First-principles data

1. chalcopyrite CuGaSe2 in I-42d, +1% uniaxial strain along [001]: PET-OMAD-S+D3(BJ) (machine-learned potential) (remark: without LO-TO splitting) highest-frequency Γ mode without LO–TO splitting 253 1/cm; vs experiment: unstrained CuGaSe2 (chalcopyrite, I-42d): highest zone-centre phonon = 273 cm⁻¹ (single crystal, E mode, Raman)
2. BaPbZr2O6 in P4/mmm, +0.5% biaxial strain in the (001) plane: LDA (remark: doubtful) m_e* 0.52 m₀
3. beta-silicon nitride in P63/m, ε_biax = +1.6% in the (0001) plane, all other strains zero: PBEsol mean nearest-neighbour (NN) spacing 1.754 Å, shortest N–X distance (X in the first shell) 1.753 Å, maximum distance from N to its first-shell neighbors 1.763 Å
4. Ni1 Pt1 Si2 in Pmn21, under uniaxial strain of +1% in the [100] direction: PET-OMAD-S (machine-learned potential) average volume per atom 13.5 Å³/atom
5. Ag5 Au1 Sn2 in Amm2: PBEsol average volume per atom 18.2 Å³/atom
6. hcp iron: PBE (remark: doubtful) average volume per atom 10.2 Å³/atom; vs experiment: Fe (Im-3m): volume = 11.73 Å³/atom (diffraction)
7. Cu2 O4 Si1 Zn1 in P-3m1: PBEsol density 5.545 g/cc, mean nearest-neighbour (NN) spacing 1.851 Å, lattice parameter a 2.909 Å, c 11.63 Å, average distance from the Si site to its 6 nearest neighbors 1.898 Å
8. CoAg2Al in P3m1, at 10 GPa: PBEsol total magnetic moment per atom 0.18 μB per atom
9. Mg1 O5 Zr2 in Cmcm, +0.75% equibiaxial strain in (001): PBEsol lattice parameter a 3.994 Å, b lattice parameter 10.43 Å, c 10.37 Å, density 4.407 g/cc, mean nearest-neighbour (NN) spacing 2.033 Å, shortest Mg–X distance (X in the first shell) 2.016 Å
10. Cu2NbBiO6 in R-3: PBE total magnetic moment per atom 0.20 μB per atom
11. Li2TaPO6 in R-3: rSCAN m_h* (harmonic average over directions) 2.613 m₀
12. Hf2Ta3WC6 in C2: PBE average volume per atom 11.5 Å³/atom
13. ordered Sc0.5Al0.5N in P4/mmm, 6 GPa: PBE minimum optical phonon frequency ω_min at the Γ point (imaginary modes negative) 183.8 1/cm
14. As1 In2 N1 in R3m: PBEsol near-Fermi-level density of states (DOS, window half-width ≈ 0.2 eV) 0.186 states/eV per atom, average Fermi velocity 3.812 10⁵ m/s
15. Hf2ZrSSe5 in P3m1: HSE06@PBE computed minimum direct band gap 1.963 eV
16. Co3 S1 Se1 Sn2 in R3m: RPBE near-Fermi-level density of states (DOS, window half-width ≈ 0.2 eV) 0.489 states/eV per atom, spin polarization P close to the Fermi level 43.44 %, largest local magnetic moment (spin contribution) 0.303 μ_B
17. chromium(III) oxychloride, sheet, strained +0.8% along both in-plane axes: revPBE largest local magnetic moment (spin contribution) 3.071 μ_B
18. ordered Ta0.5Nb0.5C in P-6m2: PBEsol (remark: without LO-TO splitting) highest-frequency Γ mode without LO–TO splitting 697 1/cm
19. ordered MoS0.5Se0.75Te0.75 in Pm, under uniaxial strain of +1.5% in the [100] direction: PBE+D3(BJ) near-Fermi-level density of states (DOS, window half-width ≈ 0.4 eV) 0.385 states/eV per atom, strain energy E_s 1.894 meV atom⁻¹, σ (uniaxial, tension positive) 1.976 GPa
20. Hf2AuAl3 in R-3m: PBEsol near-Fermi-level density of states (DOS, window half-width ≈ 0.2 eV) 0.677 states/eV per atom
21. C1 Cr1 N1 W1 in R3m: SevenNet-0 (machine-learned potential) formation enthalpy -0.11 eV per atom
22. ScB5N6 in P-62m: r²SCAN+D3(BJ) density 2.677 g/cc, mean nearest-neighbour (NN) spacing 1.504 Å, lattice parameter a 4.613 Å, c 6.161 Å, average distance from the Sc site to its 3 nearest neighbors 1.952 Å
23. Bi2 Fe1 La1 O6 in R3, 5 GPa: r²SCAN volumetric change -5.375 %
24. Ni3AgCuIn in P3m1: MACE-MPA-0 (machine-learned potential) average volume per atom 13.8 Å³/atom
25. CoRh4Al5 in P4/m: PBEsol average volume per atom 12.8 Å³/atom
26. BeCd3Zn3Se7 in R3m: PET-OMAD-S (machine-learned potential) polycrystalline shear modulus in the Voigt-Reuss-Hill approximation 21.97 GPa, Young's modulus (Voigt–Reuss–Hill average) 58.44 GPa, C11 86.49 GPa, C12 39.94 GPa, C13 38.68 GPa, C33 111.7 GPa
27. spinel CdIn2O4 in Fd-3m: AM05 (remark: doubtful) m_h* (harmonic average over directions) 3.464 m₀
28. Ba2 O6 Sn1 Zr1 in Fm-3m: r²SCAN (remark: doubtful) m_h* (harmonic average over directions) 1.229 m₀
29. ordered Ge1.5Si1.5N4 in Cc, +1.2% equibiaxial strain in (001): PET-OMAD-S (machine-learned potential) strain energy E_s 4.051 meV atom⁻¹, mean biaxial stress (tension positive) 4.703 GPa
30. Mg1 Pb2 S2 Se1 in P3m1: SevenNet-l3i5 (machine-learned potential) average volume per atom 32.4 Å³/atom
31. HfMo2CN2 in P3m1: r²SCAN computed electronic band gap 0.00 eV
32. Ga1 O7 V1 Y2 in Cm, under uniaxial strain of -1.5% in the [010] direction: PBEsol (remark: doubtful) m_e* 3.77 m₀